Simulation summary

trigonal MoSeS (space group P3m1, #156) / an optimally tuned hybrid (PBE-based, with a spin-orbit correction) / theoretical difference between the minimum direct gap and the fundamental gap with the optimally tuned hybrid functional 0.51 eV
wolframite WNiO4 / r2SCAN+U / theoretical direct band gap 3.29 eV / theoretical band-gap energy (incl. SOC) 3.12 eV; vs experiment: optical gap 3.0 eV (from a Tauc plot that assumes an indirect gap, at room temperature, by optical absorption, on a platelet of compacted powder); WNiO4 (P2/c): smallest direct gap 3.0 eV (nanostructure, UV-Vis-NIR absorbance)
(20-1)-oriented monoclinic OsRu2Zr3B3 surface (space group P2/m, #10) / r2SCAN meta-GGA / E_vac − EF 4.18 eV
tetragonal Os5Gd2NaSi5 (space group P4/nmm, #129) / r2SCAN meta-GGA (remark: the magnetic order is undecided) / magnetic moment per atom 0.29 μB per atom
trigonal HfMg2 (space group P-3m1, #164) / r2SCAN meta-GGA / mass per unit volume 5.71 g/cm^3 / energy relative to competing phases 108 meV atom⁻¹ / E_coh 3.16 eV per atom / D(EF) 0.48 per eV per atom
orthorhombic UThCu2N2Se2 (space group Pmma, #51) / HSE06 hybrid DFT / formation enthalpy -1.40 eV per atom
BaSrLaAlSe5 (space group Fmmm) / r2SCANh / magnetic moment per atom 0.00 μB per atom
triclinic Mo6MgCaS8 (space group P-1, #2) / r2SCAN+rVV10 / formation enthalpy -1.08 eV per atom
AlMnCu2 Heusler alloy (space group Fm-3m, #225) / DFT (PBEsol) / magnetic moment per atom 0.85 μB per atom; vs experiment: saturation moment per atom 1.03 μB (Heusler, 0 K)
monoclinic Ag2GeBr4 (space group Cm, #8) / HSE06 hybrid DFT / average volume per atom 29.2 Å³ per atom
(105)-oriented tetragonal La2ON surface (space group I41/amd, #141) / r2SCAN+rVV10 / E_vac − EF 2.44 eV
orthorhombic GaZrSc3Si2Te (space group Cmcm, #63), element: Sc / r2SCAN meta-GGA / mean screening shift of the Sc 2p3/2 core level 0.09 eV
orthorhombic Ra2TeO5 (space group Pnma, #62) / DFT (PBEsol) / theoretical direct band gap 1.82 eV
hexagonal LiBC (space group P63/mmc, #194), start: r²SCAN / G0W0@r2SCAN / minimum direct band gap Eg (G0W0 on r2SCAN) 2.06 eV / G₀W₀/r²SCAN gap difference Eg(direct) − Eg(fundamental) 0.34 eV
ThAl4C4 (space group I4/m) / HSE06 hybrid DFT / theoretical direct band gap 0.83 eV / theoretical band-gap energy (incl. SOC) 0.36 eV
orthorhombic Fe4W3V9Sb2 (space group Imm2, #44) / r2SCAN meta-GGA (remark: the magnetic order is undecided) / magnetic moment per atom 0.00 μB per atom
cubic Ni4Cu3BiO12 (space group Im-3, #204), neutral O vacancy (V_O), at the O-rich extreme / r2SCAN+rVV10 / energy of formation 1.91 eV
hexagonal Sc12Ni3CsGe3Te12 (space group P-62m, #189) / r2SCAN meta-GGA / shear modulus 16 GPa / Young's modulus 41 GPa
monoclinic Hf12K6N17 (space group P2/m, #10) / r2SCAN meta-GGA / magnetic moment per atom 0.00 μB per atom
tetragonal In5LiSe8 (space group P-42m, #111) / r2SCAN+rVV10 / average volume per atom 28.0 Å³ per atom
trigonal Bi8Ru2Ti18CsO (space group P-3m1, #164) / HSE06 hybrid DFT / theoretical band gap 0.00 eV
Ir5Pt2 (space group R-3m) / r2SCAN meta-GGA / theoretical band gap 0.00 eV
Sr2Pb6La4V5S22 (space group P-1), orbitals: La Pb S Sr V / r2SCAN+rVV10 / S s-orbital character of the VBM in the freestanding monolayer 0.00 % / S p-orbital character of the VBM in the freestanding monolayer 71 % / Sr s-orbital character of the VBM in the freestanding monolayer 0.00 % / Sr d-projected weight of the highest occupied states in a free-standing layer 1 % / V s-orbital character of the VBM in the freestanding monolayer 0.00 % / V d-projected weight of the highest occupied states in a free-standing layer 0.00 %
monoclinic Ba3Si6O12N2 (space group Cm, #8) / HSE06 hybrid DFT / theoretical direct band gap 5.26 eV